Task: estimate the the study of a defect (r2SCAN+rVV10, against HSE06's band edges) result for interstitial H in CuHgAlTe3 in C2221.
Answer: mid-gap defect formation energy in the most favourable chemical-potential limit 1.54 eV

Q: What does r2SCAN+rVV10 give for InSCl in F-43m, cubic?
A: The ΔEf is -1.03 eV per atom.

Q: What does r²SCAN give for Pd5Pb3(110) in C2/c, monoclinic?
A: The surface energy per unit area is 0.86 J m⁻².

Task: estimate the r²SCAN result for the (10-1) surface of ScTi5N4 in C2/m.
Answer: workfunction 3.64 eV

Task: estimate the r²SCAN result for Pt4CuAl in P2/m.
Answer: bulk modulus K 226 GPa

Task: estimate the r²SCAN result for CrIr3 in Pm-3m, cubic.
Answer: crystallographic density Dx 18.93 g/cc, energy relative to competing phases -38 meV/atom, E_coh per atom 6.46 eV per atom and electronic DOS g(EF) 0.70 per eV per atom

Q: What does r²SCAN give for Ta7Ni18Pd3 in Pmmn, orthorhombic?
A: The shear modulus is 100 GPa and the E is 264 GPa.

Q: What does r²SCAN give for SnWO4(010) in Pnna, orthorhombic?
A: The VBM depth below vacuum is 5.27 eV.

Q: What does r²SCAN give for GaRhSiO5 in Pnnm, orthorhombic?
A: The bulk modulus K is 166 GPa.

Task: estimate the r²SCAN result for VRh6Zn5 in Cmmm, orthorhombic.
Answer: shear modulus 81 GPa and E 215 GPa

Task: estimate the r²SCAN result for GaOF in Pnma, orthorhombic.
Answer: m*_DOS,e 0.36 m0, m*_DOS,h 3.30 m0, smallest splitting between the lowest and next conduction bands near the conduction band minimum 1.76 eV, effective electron mass mn* in the direction of lowest mass 0.32 m0, heaviest principal electron mass 0.40 m0 and energy separation between the CBM and the opposite-spin conduction band edge 0.00 eV

Task: estimate the r2SCAN+rVV10 result for Na2(NH3)H2(310) in Cm, monoclinic.
Answer: surface energy per unit area 0.27 J m⁻²

In the lab, BeTe (zincblende, F-43m) shows a band gap of 2.7 eV.
Q: What does HSE give for wurtzite BeTe?
A: The computed energy gap is 2.89 eV.

Task: estimate the r²SCAN result for BaTmCuS3 in Pnma (remark: 4f moments left out).
Answer: magnetization M 0.00 Bohr magnetons per atom

Q: What does HSEsol give for Ba2CaZrH2O4 in P4/mbm?
A: The magnetization M is 0.00 Bohr magnetons per atom.

Q: What does r2SCAN+rVV10 give for In3W2Te3Se4 in P-6, hexagonal?
A: The crystallographic density Dx is 7.00 g/cc, the energy relative to competing phases is 109 meV/atom and the E_coh per atom is 3.98 eV per atom.

Q: What does r²SCAN give for NiPtSi2(011) in P21/m, monoclinic (spin-unpolarized)?
A: The surface energy per unit area is 1.46 J m⁻².

Task: estimate the r²SCAN result for tetragonal Ba2YCu3O6 in P4/mmm, tetragonal.
Answer: magnetization M 0.00 Bohr magnetons per atom

Task: estimate the r2SCAN+rVV10 result for FeHfTe in F-43m, cubic.
Answer: bulk modulus K 160 GPa

Q: What does r²SCAN give for Ga2Mo3O12 in Pbcn, orthorhombic?
A: The computed energy gap is 4.21 eV.

Task: estimate the a fit to the RPA's screening (on r2SCAN's bands) result for HfZrO4 in P212121, orthorhombic.
Answer: inverse screening radius 1.46 Å⁻¹

Task: estimate the r²SCAN result for Fe4BeAs2 in I4/mcm.
Answer: ΔEf -0.09 eV per atom

Task: estimate the r²SCAN result for CsGaH3 in P-3m1, trigonal.
Answer: cell volume per atom 21.8 A^3/atom

Task: estimate the r2SCAN+D4 result for TiP2O6F2(0001) in P-3m1, trigonal.
Answer: VBM depth below vacuum 8.17 eV